Calculated properties

Within r2SCAN, SrPdH4 in Immm (+4.5% shear strain between [001] and [100]) is found to have a static dielectric constant κ of 11.
Within r2SCAN, PbCdGeO4 in Pmc21, no. 26 (ε_biax = +1.6% in the (100) plane) is found to have a lowest zone-center optical phonon frequency (negative if imaginary) of 62.83 cm⁻¹.
Tl3BiS4 in I4/mmm was studied in PBEsol, where its theoretical band gap equals 0.0 eV.
Cd2KRbAs2 in P-3m1, no. 164 was studied in PET-OMAD-S (machine-learned potential) (remark: without LO-TO splitting), where its highest-frequency Γ mode without LO–TO splitting equals 195 cm⁻¹.
Ba2SSe in P4/mmm, no. 123 was studied in PET-OMat-S (machine-learned potential), where its mean atomic volume equals 36 Å³/atom.
Within PBEsol, AuGa7 in Fm-3m is found to have a mean atomic volume of 17 Å³/atom.
Cr2SrC2 in I4/mmm, no. 139 (ε_biax = -0.5% in the (001) plane) was studied in r2SCAN, where its DOS near E_F (about ±0.2 eV) equals 0.488 states/eV per atom, its spin polarization around the Fermi energy equals 25.80 %, its largest single-site spin moment (m_max) equals 1.798 μ_B, its strain energy equals 0.485 meV atom⁻¹ and its mean in-plane stress σ_∥ (positive = tensile) equals -0.516 GPa.
When unstrained Ga2O3 (beta, monoclinic, C2/m) is measured, the band gap is 4.6 eV (powder, 300 K, diffuse reflectance). Ga2O3 in R3m, no. 160 (-1.5% equibiaxial strain in (0001), other strain components zero) was studied in B1WC, where its theoretical band gap equals 3.7 eV.